mBEEF run on In₂B₄As₃N₃ (P3m1) finished: computed bandgap = 0.00 eV
PBEsol+DMFT run on GaMoAs (P4/nmm) finished: maximum PM-phase persistent d-shell moment = 0.000 μB, maximum short-time (τ = 0) d-shell moment = 1.708 μB, quasiparticle mass enhancement = 1.075
rVV10 run on tetraarsenic pentasulfide (P2₁) finished: compression modulus = 13 GPa
hybrid DFT (HSE06) run on SnGaNa (P6₃/mmc) finished: E_f = -0.13 eV/atom
vdW-DF3-opt2 run on Ag₂Rb₂SeTe (P6̄m2), biaxially strained by -3% in the (101̄0) plane finished: E_strain = 8.991 meV atom⁻¹, average in-plane normal stress (+ tensile, − compressive) = -1.599 GPa
PET-OMAD-S (machine-learned potential) run on CuIn₂Pt₃ (P3̄m1) finished: C44 = 59.77 GPa, Poisson's ratio (Hill) = 0.394, speed of sound (longitudinal, polycrystalline) = 3.763 km s⁻¹, transverse acoustic velocity v_T in polycrystalline form = 1.574 km s⁻¹, Θ_D (elastic) = 208.9 K
DFT-PBEsol run on AlCd₃B₈ (P6/mmm) (remark: without LO-TO splitting) finished: ω_max(Γ) = 869 cm^-1
DFT (r2SCAN) run on BaSeBr (Immm), uniaxial strain ε = -1.5% along [010] finished: frequency of the lowest Γ-point optical mode (negative values denote imaginary frequencies) = 45.58 cm^-1, relative permittivity ε_r (electronic contribution, averaged over directions) = 3.630, static refractive index n(0) averaged over directions = 1.905
DFT (r2SCAN) run on H₄MgCdO₄ (P1) finished: maximum phonon frequency at Γ (simulation cell) = 3801 cm^-1, H₂CdO₂–H₂MgO₂ mixing energy (Cm endmembers as reference) = 8.938 meV atom⁻¹
rVV10 run on niobium disulphide (P6₃/mmc), in the unit cell of NbSe₂ finished: mean density of states in a window of roughly ±0.4 eV centred on E_F = 0.682 states/eV per atom
DFT-PBEsol run on Rh₂ZrHf₃ (P4mm) finished: mean density of states in a window of roughly ±0.4 eV centred on E_F = 0.783 states/eV per atom
DFT (LDA) run on InMg₇ (Fm3̄m) finished: cell volume per atom = 21.7 Å³/atom
PET-OMat-S (machine-learned potential) run on Pb₆SSe₄Te (P3m1) finished: C44 = 35.70 GPa, Poisson's ratio (Hill) = 0.279, speed of sound (longitudinal, polycrystalline) = 3.060 km s⁻¹, transverse acoustic velocity v_T in polycrystalline form = 1.694 km s⁻¹, Θ_D (elastic) = 180.1 K
DFT (LDA) run on dinitrogen monoxide (Pnma), external pressure of 4 GPa finished: cell volume per atom = 10.9 Å³/atom
DFT (r2SCAN) run on ZnLuAsO (R3̄m) finished: E_f = -1.96 eV/atom
hybrid DFT (HSE06) run on SrBaSi₄ (F4̄3m) finished: C44 = 22.01 GPa, Poisson's ratio (Hill) = 0.219, speed of sound (longitudinal, polycrystalline) = 3.923 km s⁻¹, transverse acoustic velocity v_T in polycrystalline form = 2.353 km s⁻¹, Θ_D (elastic) = 267.6 K
r²SCAN+D3(BJ)-ATM run on SbScSeSTe (Cm) finished: hole effective mass (harmonic mean over directions) = 0.488 m_e, SbScSe₂Te–SbScS₂Te mixing energy (Cm endmembers as reference) = 12.07 meV atom⁻¹
PET-OMat-S (machine-learned potential) run on CaSr₃O₄ (Pm3̄m), uniaxial strain ε = -1% along [001] finished: E_strain = 0.855 meV atom⁻¹, uniaxial normal stress (compression negative) = -1.616 GPa
EV93 run on Ti₂HfSiC₄ (P3m1) finished: computed bandgap = 0.88 eV
vdW-DF-cx run on TiNbGe (I4/mmm) finished: mean density of states in a window of roughly ±0.2 eV centred on E_F = 0.646 states/eV per atom
DFT-PBEsol run on Pt₂HfSi₂ (I4/mmm) finished: mean density of states in a window of roughly ±0.2 eV centred on E_F = 0.612 states/eV per atom
PBEsol+DMFT run on InAu₂Pd (P4/mmm) finished: maximum PM-phase persistent d-shell moment = 0.013 μB, maximum short-time (τ = 0) d-shell moment = 0.644 μB, quasiparticle mass enhancement = 1.010
vdW-DF3-opt2 run on RbAuS (Cmcm) finished: cell volume per atom = 29.2 Å³/atom [observed: volume 29.63 Å³/atom (diffraction)]
PET-OMat-S (machine-learned potential) run on Au₂Ta (P6₃/mmc) finished: frequency of the lowest Γ-point optical mode (negative values denote imaginary frequencies) = -25.74 cm^-1